Calculated properties

Experimentally, K2ZnS2 (Ibam) has an optical gap of 3.9 eV (powder, diffuse reflectance). hybrid DFT (HSE06) gives orthorhombic K$_2$ZnS$_2$ [Ibam] a calculated E$_g$ of 3.74 eV. DFT (r2SCAN) predicts that trigonal Mg$_2$BeHg$_3$Te$_6$ [P3m1] has a calculated E$_g$ of 0.37 eV. SCAN0 predicts that trigonal Sc$_2$InAl$_3$N$_6$ [P$\bar{3}$m1] (+1.6% (0001) biaxial strain) has a calculated E$_g$ of 3.41 eV. hybrid DFT (HSE06) predicts that Hf5Mg [P4/mmm] has a calculated E$_g$ of 0.00 eV. hybrid DFT (HSE06) gives CdHgO2 [P4/mmm] a calculated E$_g$ of 0.00 eV. hybrid DFT (HSE06) gives orthorhombic BaYCuS$_3$ [Cmcm] (+2.25% shear, axes [001] and [010]) a calculated E$_g$ of 2.15 eV. hybrid DFT (HSE06) predicts that Rb2KAu3Sb2 [R-3m] (at 2 GPa) has a calculated E$_g$ of 1.51 eV. HSEsol gives NbAlCo4 [F-43m] a calculated E$_g$ of 0.00 eV. DFT (PBEsol) gives Ti3PtN [Pm-3m] a calculated E$_g$ of 0.00 eV. WC predicts that Hf2PdAg3 [P4mm] has a calculated E$_g$ of 0.00 eV. optB88-vdW gives tetragonal W$_2$Mo$_2$Ge$_3$Si$_5$ [P4mm] a calculated E$_g$ of 0.00 eV. hybrid DFT (HSE06) predicts that tetragonal ordered MgS$_{0.2}$Te$_{0.8}$ [I$\bar{4}$m2] has a calculated E$_g$ of 3.01 eV. hybrid DFT (HSE06) predicts that monoclinic Sr$_2$ZnAsBi [P2$_1$/m] (with the lattice vectors of Sr$_2$ZnPBi) has a calculated E$_g$ of 0.73 eV. In experiments on unstrained Ni3Al (Cu3Au type, Pm-3m), the band gap is 0 eV (a metal, no gap). MS0 gives L12 Ni$_3$Al (+0.8% (001) biaxial strain) a calculated E$_g$ of 0.00 eV. hybrid DFT (HSE06) gives CsLiCdF6 [P312] a calculated E$_g$ of 0.00 eV. WC predicts that perovskite Ti$_3$AlC (+1.5% uniaxial strain parallel to [110]) has a calculated E$_g$ of 0.00 eV. r2SCAN+rVV10 gives orthorhombic NiGe [Pnma] (+3% uniaxial strain along [010], other dimensions held) a calculated E$_g$ of 0.00 eV. DFT (LDA) predicts that rhombohedral RbVCl$_6$ [R$\bar{3}$] has a calculated E$_g$ of 0.72 eV. DFT (PBEsol) gives ZnAl2Te4 [P4/nbm] a calculated E$_g$ of 0.00 eV. HISS predicts that tetragonal MoCuNi$_2$ [I4/mmm] has a calculated E$_g$ of 0.00 eV. hybrid DFT (HSE06) predicts that tetragonal Rb$_2$NbF$_4$ [I4/mmm] (with the lattice vectors of Cs$_2$NbF$_4$) has a calculated E$_g$ of 0.00 eV. AM05 predicts that orthorhombic Rb$_2$PdS$_2$ [Immm] has a calculated E$_g$ of 1.07 eV. vdW-DF-cx predicts that tetragonal CdZn$_2$S$_3$ [I$\bar{4}$m2] has a calculated E$_g$ of 1.70 eV. rVV10 gives CdZn4Se4Te [R3m] a calculated E$_g$ of 0.00 eV. evGW@r2SCAN gives monoclinic SrCa$_2$PbTe$_3$Se [Pm] a calculated E$_g$ of 3.11 eV. In the lab, Cu2HgSnSe4 (I-42m) shows a band gap of 0.17 eV (stannite, 300 K, direct). DFT (LDA) predicts that stannite Cu$_2$HgSnSe$_4$ has a calculated E$_g$ of 0.00 eV. HSE03 gives tetragonal NbVAu$_2$ [P4/mmm] (+0.75% (110) biaxial strain) a calculated E$_g$ of 0.00 eV. r2SCANh gives rhombohedral RbCd$_4$P$_2$As [R$\bar{3}$m] (+0.5% (0001) biaxial strain) a calculated E$_g$ of 0.69 eV. DFT (PBEsol) predicts that rhombohedral LaBN$_2$ [R$\bar{3}$m] (-2.25% (10$\bar{1}$0) biaxial strain) has a calculated E$_g$ of 2.58 eV. When unstrained TiCo (Pm-3m) is measured, the band gap is 0 eV (a metal, no gap). PBEsol+DMFT predicts that B2 TiCo (+1% (110) biaxial strain) has a calculated E$_g$ of 0.00 eV. DFT (r2SCAN) predicts that trigonal Ba$_2$ZnH$_6$ [P$\bar{3}$m1] has a calculated E$_g$ of 1.96 eV. evGW@r2SCAN predicts that tetragonal ScKTe$_2$ [P$\bar{4}$2$_1$m] has a calculated E$_g$ of 2.51 eV.